Computed values

According to rVV10, MgPbSe₂ (P4mm) (at 2 GPa) has a cell volume per atom of 26.6 Å³/atom.
According to r2SCAN+rVV10, GaN (P63/mmc) (at 3 GPa) has a cell volume per atom of 14.0 Å³/atom. When GaN (P63mc) at ambient pressure is measured, the volume is 11.52 Å³/atom (diffraction).
According to LAK, CFe₆Hf₃Sn₂ (P3̄m1) has a cell volume per atom of 14.0 Å³/atom.
According to AM05, AuInSb₂ (C2/m) has a cell volume per atom of 24.5 Å³/atom.
According to PET-MAD-S 1.6 (machine-learned potential), MgZn5O6 (P3m1) (-3% uniaxial strain along [1-100]) has a cell volume per atom of 11.7 Å³/atom.
According to RPBE, AlBa₄Sn₃ (Pmm2) (+1.2% biaxial strain in the (001) plane) has a cell volume per atom of 41.9 Å³/atom.
At the GGA-PBE level, RbKCl2 (P4/mmm) shows a cell volume per atom of 30.1 Å³/atom.
According to PET-OMat-S (machine-learned potential), GeO₈SiZr₂ (P4̄m2) (+3% biaxial strain in the (100) plane) has a cell volume per atom of 25.4 Å³/atom.
According to GGA-PBE, Al₂EuSi₂ (P3̄m1) (+0.5% uniaxial strain along [0001]) has a cell volume per atom of 21.4 Å³/atom. Experimentally, unstrained Al2EuSi2 (P-3m1) has a volume of 21.98 Å³/atom (293 K, diffraction).
At the GGA-PBEsol level, Ge₄PbSi₂Sn (I4̄) (+1% biaxial strain in the (001) plane) shows a cell volume per atom of 25.6 Å³/atom.
At the rigid-ion Morse (force field) level, CaO₃Zn₂ (R3) (at 5 GPa) shows a cell volume per atom of 13.0 Å³/atom.
At the GGA-PBEsol level, Al4PSb2As (Pmm2) (at 8 GPa) shows a cell volume per atom of 22.9 Å³/atom.
According to PET-OMAD-S (machine-learned potential), B2 MgAg (Pm-3m) (-1.5% biaxial strain in the (001) plane) has a cell volume per atom of 17.5 Å³/atom. Experimentally, unstrained MgAg (Pm-3m) has a volume of 18.00 Å³/atom (diffraction).
At the GFN1-xTB (tight binding) level, columbite O₂Ti (-1% biaxial strain in the (001) plane) shows a cell volume per atom of 9.0 Å³/atom. Experimentally, unstrained O2Ti (P42/mnm) has a volume of 10.41 Å³/atom (diffraction).
At the PET-MAD-S 1.6 (machine-learned potential) level, Ba₂NbO₆Sc (P4/mmm) (+1.5% biaxial strain in the (001) plane) shows a cell volume per atom of 14.3 Å³/atom.
At the rigid-ion Morse (force field) level, alpha-PbO2-type GeO₂ (Pbcn) shows a cell volume per atom of 9.3 Å³/atom. Measurements on GeO2 (P42/mnm) find a volume of 9.22 Å³/atom (diffraction).